First-principles data

Within DFT (PBEsol), CePtSn (Pnma) is found to have a volume per atom of 22 Å³/atom. In the lab, CePtSn (Pna21) shows a volume of 23.07 Å³/atom (diffraction).

Within DFT (PBEsol), AlIn2GaO6 (R3) is found to have a volume per atom of 11 Å³/atom.

Within DFT (PBEsol), RbNb2O5 (Cmmm) is found to have a volume per atom of 13 Å³/atom.

Within DFT-LDA, sylvite (KCl) is found to have a volume per atom of 28 Å³/atom. Experimentally, it has a volume of 31.08 Å³/atom (298 K, diffraction).

Within DFT (PBE), Li2SrTa2O7 (I4/mmm) (+1.5% [001] uniaxial strain) is found to have a volume per atom of 12 Å³/atom. Experiment gives unstrained Li2SrTa2O7 (I4/mmm) a volume of 11.83 Å³/atom (diffraction).

Within DFT (PBE), hexagonal LaCl3 (biaxially strained by -1.6% in the (0001) plane) is found to have a volume per atom of 27 Å³/atom.

Ru5Ir (P-6m2) was studied in DFT (PBEsol), where its volume per atom equals 13 Å³/atom.

Within rev-vdW-DF2, W3MoSe8 (Pmm2) (+0.8% [100] uniaxial strain) is found to have a volume per atom of 21 Å³/atom.

Within DFT (PBE), Cs4BiTaCl12 (P-3m1) is found to have a volume per atom of 37 Å³/atom.

HfTiO4 (C2/m) (C2/m-ordered, unlike-pair fraction 25%) was studied in DFT (PBE), where its volume per atom equals 13 Å³/atom.

Mg3Bi2S2Cl8 (C2/m) was studied in r2SCAN+D3(BJ), where its volume per atom equals 24 Å³/atom.

Within DFT (PBEsol), CsCl-type TmCd (Pm-3m) is found to have a volume per atom of 25 Å³/atom. When TmCd (Pm-3m) is measured, the volume is 24.21 Å³/atom (diffraction).

ScZn2 (I4/mmm) was studied in DFT-LDA, where its volume per atom equals 15 Å³/atom.

CoCuGa6 (P-6m2) was studied in PET-OMat-S (machine-learned potential), where its volume per atom equals 16 Å³/atom.

Within DFT-LDA, Al4C2Sn (R3m) (at 2 gigapascals) is found to have a volume per atom of 15 Å³/atom.

Within rev-vdW-DF2, NbWS3Se (P3m1) (biaxially strained by -1.5% in the (0001) plane) is found to have a volume per atom of 19 Å³/atom.

pyrochlore Y2Mn2O7 was studied in PET-OMat-S+D3(BJ) (machine-learned potential), where its volume per atom equals 11 Å³/atom. In the lab, Y2Mn2O7 (Fd-3m) shows a volume of 11.06 Å³/atom (298 K, diffraction).

Within DFT (PBEsol), Ni3Zn3GaPb (Amm2) is found to have a volume per atom of 14 Å³/atom.

Within revPBE+D3, Cu2NF (P-4m2) (at 15 gigapascals) is found to have a volume per atom of 10 Å³/atom.

Within DFT (PBEsol), BaAl2ZrO6 (P4/mmm) is found to have a volume per atom of 10 Å³/atom.

Be6GdAu3Al (R-3c) was studied in PBE+U, where its volume per atom equals 15 Å³/atom.

Within DFT (PBEsol), W3MoC4 (Imm2) (+0.75% uniaxial strain along [100]) is found to have a volume per atom of 10 Å³/atom.

Cd4HgTe5 (I-4) was studied in Stillinger-Weber (force field), where its volume per atom equals 34 Å³/atom.

HfZrNO (R3m) was studied in DFT (PBE), where its volume per atom equals 12 Å³/atom.